Computed values

| Formula | Symmetry | Case | Functional | Volume [Å³ per atom] | experiment |
|---|---|---|---|---|---|
| InGa2AlP4 | P-4m2 | - | GFN1-xTB (tight binding) | 23 | - |
| Cr2PBr2I | Pmm2 | no spin | DFT-LDA | 20 | - |
| Ti2SrCaO6 | Pmm2, #25 | - | MACE-MPA-0 (machine-learned potential) | 12 | - |
| PdTiSi2 | Pmc21, #26 | -2.4% axial strain in the [001] direction | r²SCAN | 15 | - |
| WV3O8 | Cmmm, #65 | - | r²SCAN | 10 | - |
| Cu3Co | R-3m, #166 | - | GGA-PBE | 12 | - |
| Ti3Zr2N5 | C2/m, #12 | -2.4% axial strain in the [001] direction | GGA-PBE | 11 | - |
| Ga3In2Sb5 | R3m, #160 | - | PET-MAD-S 1.6 (machine-learned potential) | 31 | - |
| ScGaN2 | P3m1 | +1% biaxial strain in the (11-20) plane | PET-OMAD-S (machine-learned potential) | 13 | - |
| Ga5NiLu3 | P-62m, #189 | -0.5% axial strain in the [0001] direction | MACE-MPA-0 (machine-learned potential) | 18 | - |
| SnO | Cmce, #64 | - | rVV10 | 19 | SnO (P4/nmm): volume 18.13 Å³/atom (296 K, diffraction) |
| hexagonal BN | - | - | rev-vdW-DF2 | 9 | volume 9.04 Å³/atom (diffraction) |